Calculated properties

Sr3NBi(11-20) surface [P63/mmc, hexagonal], d_slab = 10.9 Å by HISS+SOC (remark: doubtful: the gap is so narrow that the bands may be crossed or inverted) -> calculated lowest direct band-gap energy E_dir 0.100 eV [lab value: bulk Sr3NBi (Pm-3m): band gap = 0.89 eV (powder, diffuse reflectance)]
VMn2Al5 [I4/mmm], (100) surface, 3.8 Å film by GGA-PBEsol (remark: doubtful) -> net magnetization 0.5 Bohr magnetons per atom
Mo6PtNi [P4/mmm, tetragonal], substitutional vanadium on the Mo site (next to 8 Mo and 4 Ni), on 1 of 24 sublattice sites by HSE -> mean density of states in a window of roughly ±0.4 eV centred on EF 0.714 states/eV per atom
CaMg2AsSb(11-20) surface [P3m1, trigonal], d_slab = 6.7 Å by LDA -> E_vac − E_VBM 4.7 eV
HfFeRhIn [F-43m, cubic], Hf_In^{0} defect, 32-atom simulation cell by BEEF-vdW -> mean density of states in a window of roughly ±0.4 eV centred on EF 0.510 states/eV per atom
BaMg2(10-10) surface [P63/mmc, hexagonal], d_slab = 11.3 Å by r²SCAN -> work function φ 2.3 eV
wolframite-type GaTaO4 [P2/c, monoclinic], Na_Ta defect, on 1 of 8 sublattice sites by GGA-PBEsol -> substitution energy E_sub 12.9 eV
CaGeTe2 [R-3m, rhombohedral], As_Te defect, on 1 of 14 sublattice sites by HSE (remark: doubtful: it includes the strain energy of another functional's geometry) -> substitution energy E_sub 1.5 eV
LaHBr2 [P63/mmc, hexagonal], V_H^{0} defect, 32-atom simulation cell by r²SCAN+D3(BJ) -> total spin magnetic moment of the cell 1 μB, highest spin moment of any atom 0.130 μB
Rb5AuO2Po [P4/mmm, tetragonal], V_Rb^{0} defect (10-fold site), 36-atom simulation cell by r²SCAN -> total spin magnetic moment of the cell 1 μB, highest spin moment of any atom 0.115 μB
ScRuNiSi2 [I-4m2, tetragonal] by HSE -> calculated band-gap energy 0.0 eV
HfSn4Se10 [C2/m, monoclinic], As_Se defect (site 4 of 5), on 1 of 20 sublattice sites by r²SCAN+D3(BJ) -> calculated gap between the highest occupied and lowest unoccupied levels 0.000 eV
Ni2CuAl4 [R3m, rhombohedral] by HSE (remark: doubtful: it includes the strain energy of another functional's geometry) -> E_f -0.2 eV per atom
La2AgAl7 [P4mm, tetragonal], Zn_Al defect (site 4 of 5), on 1 of 28 sublattice sites by GGA-PBEsol -> mean density of states in a window of roughly ±0.4 eV centred on EF 0.347 states/eV per atom
Ta2WN3 [P-6m2], neutral N vacancy (next to 6 Ta), 24-atom cell by r²SCAN -> average displacement of first-nearest-neighbor atoms away from the defect site -0.005 Å, largest displacement of a host atom 0.035 Å
Pd2Ni(001) surface [I4/mmm, tetragonal], d_slab = 10.9 Å by r²SCAN -> work function φ 4.9 eV
MgScZr2, (110) thin film, approx. thickness 9 Å, Li instead of the outermost Mg by HISS+SOC -> mean density of states in a window of roughly ±0.2 eV centred on EF 0.978 states/eV per atom
Mn5Co(10-10) surface [P-62m, hexagonal], d_slab = 11.1 Å by MEAM (force field) -> surface energy γ 1.6 J m-2
Y2PdGe2 [P4/mbm] by PET-MAD-S 1.6 (machine-learned potential) -> volume per atom 21 Å³ per atom
Ca3Mg2Ag [P4/mmm, tetragonal], V_Ca^{0} defect (13-fold site), vs. pure elements, 24 atoms/cell by LDA (remark: doubtful: it includes the strain energy of another functional's geometry) -> defect formation enthalpy ΔHf 1.2 eV
InSiTe3 [P-31m, trigonal], Bi_Te defect, on 1 of 18 sublattice sites by HSE06+D3(BJ) -> calculated gap between the highest occupied and lowest unoccupied levels 0.000 eV
Rh3Al [I4/mmm], Hg substituting for Al, 1 in 8 by GGA-PBEsol -> mean density of states in a window of roughly ±0.4 eV centred on EF 0.879 states/eV per atom
CaRh3Sn2 [P6mm, hexagonal], V_Ca^{0} defect, 36-atom simulation cell by HSE -> mean density of states in a window of roughly ±0.4 eV centred on EF 0.406 states/eV per atom
Ag4CdHgSn2S4Se4 [P1, triclinic] by LDA (remark: doubtful: it includes the strain energy of another functional's geometry) -> ΔE_mix vs. C2 Ag2CdSnS2Se2 and C2 Ag2HgSnS2Se2 -0.318 meV per atom
Zr2ZnIn [P4/mmm], neutral In-on-Zn antisite, 32-atom cell by r²SCAN -> average displacement of first-nearest-neighbor atoms away from the defect site 0.046 Å, largest displacement of a host atom 0.070 Å
MgCuP [F-43m], (110) surface, 8.2 Å film by LDA -> E_vac − E_VBM 3.9 eV
Nb2WMo(110) surface [P4/mmm, tetragonal], d_slab = 9.0 Å by BEEF-vdW -> mean density of states in a window of roughly ±0.2 eV centred on EF 0.930 states/eV per atom
TaNb4Ga3(101) surface [I4/mcm, tetragonal], d_slab = 4.5 Å by r²SCAN -> work function φ 4.1 eV
PbS(010) surface [P21/m, monoclinic], d_slab = 4.0 Å by WC -> CBM depth below vacuum 3.1 eV [lab value: PbS (Fm-3m): electron affinity = 4.6 eV (300 K)]
CmAs(001) surface [Fm-3m, cubic], d_slab = 5.8 Å by optB86b-vdW+SOC -> mean density of states in a window of roughly ±0.2 eV centred on EF 0.228 states/eV per atom, highest spin moment of any atom 6.460 μB, largest single-atom μ_orb (magnitude) 0.119 μB
MgPt2Al(110) surface [P4/mmm, tetragonal], d_slab = 6.1 Å by HSE12s+SOC -> calculated band-gap energy 0.0 eV
BaMgAu [P-6m2] by r²SCAN+SOC -> mean density of states in a window of roughly ±0.4 eV centred on EF 0.698 states/eV per atom